Computed values

NbVN₂ [Imm2, #44] (-1.2% uniaxial strain parallel to [001]) was studied in DFT-HSE06, where its theoretical band gap equals 0.00 eV.

CdSnPAs [I2₁2₁2₁, #24] was studied in HISS, where its theoretical band gap equals 1.16 eV.

Within rSCAN, CaCuP [P6₃/mmc, #194] is found to have a theoretical band gap of 0.00 eV. When CaCuP (hexagonal, planar Cu-P sheets, P63/mmc) is measured, the band gap is 0.9 eV (film, optical transmission and reflection).

Bi₂OS₂ [Ibam, #72] (+1.5% [100]/[001] shear strain) was studied in HISS+SOC, where its theoretical band gap equals 1.77 eV. Experiment gives Bi2OS2 (P4/nmm) an optical gap of 0.99 eV (from a Tauc plot that assumes a direct transition, at an unstated temperature, by diffuse reflectance, on a powder).

LuTaO₄ [P2/c, #13] (+1.6% uniaxial strain parallel to [010]) was studied in optB88-vdW, where its theoretical band gap equals 4.35 eV.

TaCu₅Al₄ [P4/mmm, #123] was studied in DFT-HSE06, where its theoretical band gap equals 0.00 eV.

OsSi4P4 [P1] was studied in DFT-r2SCAN, where its theoretical band gap equals 1.61 eV.

marcasite FeS₂ (+1.5% equibiaxial strain in (001), other strain components zero) was studied in LMBJ, where its theoretical band gap equals 1.82 eV.

Within r²SCAN-L, YScAl₂N₄ [R3m, #160] (ε_biax = -1.6% in the (10-10) plane) is found to have a theoretical band gap of 0.50 eV.

LiScTe₂ [P-3m1, #164] was studied in DFT-PBEsol, where its theoretical band gap equals 0.31 eV.

Within mBJ, Cs2NaInI4 [P2/m] (+1% biaxial strain in the (001) plane) is found to have a theoretical band gap of 3.46 eV.

Hf3ZrC2N2 [P-6m2] was studied in r²SCAN+rVV10, where its theoretical band gap equals 0.00 eV.